Q: What does PBE+D3 give for Bi4Sb4S6Te5Se in Pm?
A: The conduction-band effective mass is 0.18 mₑ.

Task: estimate the GGA-PBEsol result for VHf2NbO8 in C222, #21.
Answer: maximum local spin moment 1.737 μB

Experimentally, GaP (P63mc) has a band gap of 2.19 eV (nanostructure, film, 10 K, photoluminescence excitation).
Q: What does HSE06@PBE give for the (11-20) surface plane of wurtzite gallium(III) phosphide in P6_3mc, #186 (3.9 Å slab)?
A: The calculated energy gap is 2.75 eV.

When Si0.5Ge0.5 (alloy, amorphous) is measured, the optical gap is 1.43 eV (film, hydrogenated a-Si,Ge:H, about 50 at.% Ge, magnetron sputtered, Tauc plot).
Task: estimate the WC result for ordered Si0.5Ge0.5 in P3m1, #156.
Answer: calculated largest gap near EF 0.345 eV and calculated occupied-unoccupied gap 0.345 eV

Q: What does GGA-PBEsol give for the (100) surface plane of AuCa3 in Pnma, #62 (7.8 Å slab)?
A: The mean nearest-neighbor separation is 3.064 Å, the film thickness (nucleus to nucleus) is 6.096 Å and the minimum interatomic distance is 3.027 Å.

Q: What does SevenNet-l3i5 (machine-learned potential) give for a neutral S vacancy defect (site 3 of 5) in zinc(II) sulfide (ZnS) in Cm, #8 (30-atom cell, S-rich growth conditions)?
A: The defect formation energy is 3.93 eV.

Q: What does r²SCAN give for Pb3SSe2 in C2/m, #12?
A: The cell length a is 7.497 Å, the lattice constant b is 12.97 Å and the c is 4.320 Å.

Task: estimate the GGA-PBE result for ordered TiSi0.75Ge0.25 in Fmmm, #69.
Answer: D(E) averaged from about 0.4 eV below to about 0.4 eV above EF 0.635 states/eV per atom

Q: What does GGA-PBEsol give for the (110) surface of RbInS2 in I-42d (10.4 Å film)?
A: The E_surf is 0.37 J/m2.

Q: What does GGA-PBE give for the (010) surface plane of titanium monosilicide (TiSi) in Cmmm, #65 (10.3 Å slab)?
A: The D(E) averaged from about 0.2 eV below to about 0.2 eV above EF is 0.704 states/eV per atom.

Q: What does r²SCAN give for the (001) surface of orthorhombic NiGe in Pnma (11.5 Å film)?
A: The work function φ is 4.52 eV.

Q: What does GGA-PBE give for Pd5AlI2 in I4/mmm (remark: doubtful: it includes the strain energy of another functional's geometry)?
A: The E_form is -0.44 eV/atom.

Task: estimate the PET-OMat-S (machine-learned potential) result for the (110) surface of FeCo2NiB2 in Fmm2 (3.6 Å film).
Answer: E_surf 2.34 J/m2

Task: estimate the GGA-PBEsol result for Sb substituting for Sn in VFe2Sn in Fm-3m (25% Sb) (remark: not the ground state).
Answer: cell length a 5.916 Å, mean dopant–neighbour distance over the 8 closest atoms 2.546 Å and relative change in volume per atom 0.188 %

Q: What does r²SCAN give for the (001) surface plane of Pt8Ti in I4/mmm, #139 (3.9 Å slab)?
A: The D(E) averaged from about 0.2 eV below to about 0.2 eV above EF is 1.142 states/eV per atom.

Task: estimate the optB88-vdW result for S substituting for C in TiHfCSi in Pmc2_1, #26 (1-in-8 replacement).
Answer: D(E) averaged from about 0.4 eV below to about 0.4 eV above EF 0.399 states/eV per atom

Task: estimate the r²SCAN result for Ge2BiSbSe5 in Cm, #8 (remark: doubtful: it includes the strain energy of another functional's geometry).
Answer: E_form -0.22 eV/atom

Q: What does MACE-MPA-0 (machine-learned potential) give for BiPb2Sb3O6S6 in P1, #1 (remark: doubtful: it relaxed to a cell whose proportions differ from the given one's by over 8%)?
A: The polycrystalline shear modulus in the Voigt-Reuss-Hill approximation is 15.95 GPa, the E_VRH is 41.10 GPa, the maximum phonon frequency at Γ (simulation cell) is 602.9 cm-1, the Poisson's ratio (Voigt–Reuss–Hill average) is 0.289, the speed of sound (longitudinal, polycrystalline) is 3.102 km/s and the polycrystalline transverse sound velocity is 1.691 km/s.

In the lab, SnO (P4/nmm) shows a band gap of 0.7 eV (indirect, optical absorption).
Task: estimate the HSE06 result for stannous oxide (SnO) in Pnma, #62.
Answer: calculated energy gap 2.25 eV

Q: What does LDA give for a (001) film of W2MoSi6 (about 10 Å thick ({100} on the underlying tetragonal axes))?
A: The work function φ is 5.13 eV.

Q: What does vdW-DF-cx give for a neutral Cu-on-Al antisite (next to 8 Al, 1 Cu and 5 Ni) in Al3CuNi2 in P4mm, #99 (24-atom cell, μi = μi(pure element)) (remark: doubtful: it includes the strain energy of another functional's geometry)?
A: The defect formation energy is 0.65 eV.

Task: estimate the GGA-PBEsol result for ordered AlAs0.25Sb0.75 in P-43m, #215.
Answer: E_form -0.18 eV/atom

Experiment gives WSSe (P3m1) an optical gap of 1.89 eV (film, 1 layer, 4 K, reflectance contrast and photoluminescence).
Q: What does LDA give for 2H-WSSe?
A: The calculated energy gap is 0.76 eV.

Q: What does rev-vdW-DF2 give for the (11-20) surface of LaYO3 in P3m1 (5.7 Å film)?
A: The electron affinity is 1.72 eV.